Simulation summary

[PET-OMat-S (machine-learned potential)] BaCaCuZn4Ge3 [P-4m2], +3% biaxial strain in the (001) plane: energy relative to the unstrained cell = 5.579 meV/atom, mean in-plane stress, positive in tension = 1.345 GPa
[EAM (force field)] Ag5Al4 [P-1]: lowest optical phonon at the zone centre (negative if imaginary) = 61.95 cm⁻¹
[PET-OMat-S (machine-learned potential)] Co2AgSb4 [#166]: shear modulus (Hill average) = 28.13 GPa, Young's modulus (Hill average) = 76.09 GPa, elastic constant C11 = 124.2 GPa, elastic constant C12 = 68.82 GPa, elastic constant C13 = 67.37 GPa, elastic constant C33 = 118.2 GPa
[AM05] IrRhSi2 [#11], +1% biaxial strain parallel to (010) (remark: doubtful: the average over energy may be far from the value at the Fermi level itself, and can even change the other way): density of states within about 0.2 eV of the Fermi level = 0.323 states/eV per atom
[DFT-PBEsol] MnTiVSe4 [#8], spin spiral, turn angle 90°: density of states within about 0.4 eV of the Fermi level = 0.693 states/eV per atom, largest spin moment on one atom = 3.463 μB, energy relative to the parallel start = -11.10 meV per Mn atom
[vdW-DF2] MnPSiO [Pmc21]: net moment = 0.85 μB/atom
[vdW-DF3-opt2] Tl2YBiS4 [P2/m]: volume = 26.4 Å³/atom
[r2SCAN+SOC] Ir3Rh3Pt2Al8 [#42], Fmm2 site ordering, fraction of unlike pairs = 71%: density of states within about 0.4 eV of the Fermi level = 0.263 states/eV per atom
[PET-OMAD-S (machine-learned potential)] LaZnP [P63/mmc]: volume = 20.3 Å³/atom
[hybrid DFT (HSE06)] NaBa3Ta2O9 [#164], [1-100]–[11-20] shear strain: +3.6%: density of states within about 0.4 eV of the Fermi level = 0.496 states/eV per atom, energy relative to the unstrained cell = 3.188 meV/atom, shear stress = 2.002 GPa
[hybrid DFT (HSE06)] Fe7Pd9 [I4/mmm], -0.5% biaxial strain in the (110) plane (remark: not the ground state): calculated band gap = 0.00 eV
[hybrid DFT (HSE06)] K2AuCuSe2 [#12]: volume = 32.5 Å³/atom
[DFT-PBEsol] Hf2TiBi [#63]: energy of formation = -0.12 eV/atom
[SevenNet-0 (machine-learned potential)] GdAuOSe [#129]: lowest optical phonon at the zone centre (negative if imaginary) = -82.10 cm⁻¹
[AM05] CaScAu2Ge2 [#164]: density of states within about 0.2 eV of the Fermi level = 0.465 states/eV per atom
[hybrid DFT (HSE06)] half-Heusler TiPtSn [#216]: volume = 19.5 Å³/atom; vs expt.: volume = 19.48 Å³/atom (diffraction)
[r2SCAN+D3(BJ)] ZrNb2WSe8 [#25]: density of states within about 0.4 eV of the Fermi level = 0.525 states/eV per atom
[AM05] AuZnAs [#111] (remark: doubtful): density of states within about 0.4 eV of the Fermi level = 0.320 states/eV per atom
[BEEF-vdW] Pt3AuSb8 [#148]: density of states within about 0.4 eV of the Fermi level = 0.317 states/eV per atom
[SCAN] Ag3PO4 [#218]: volume = 13.5 Å³/atom; vs expt.: volume = 13.68 Å³/atom (diffraction)
[DFT (LDA)] TaRuCoGa [#216]: net moment = 0.18 μB/atom
[BLYP] Co2Al3 [#139], at 3 GPa: net moment = 0.19 μB/atom
[DFT (r2SCAN)] FeCo6Ge [#187]: elastic constant C44 = 52.19 GPa, largest spin moment on one atom = 2.921 μB, orbital moment of the most magnetic element = 0.065 μB
[PBEsol+SOC] LaNiO2 [R-3m]: net moment = 0.25 μB/atom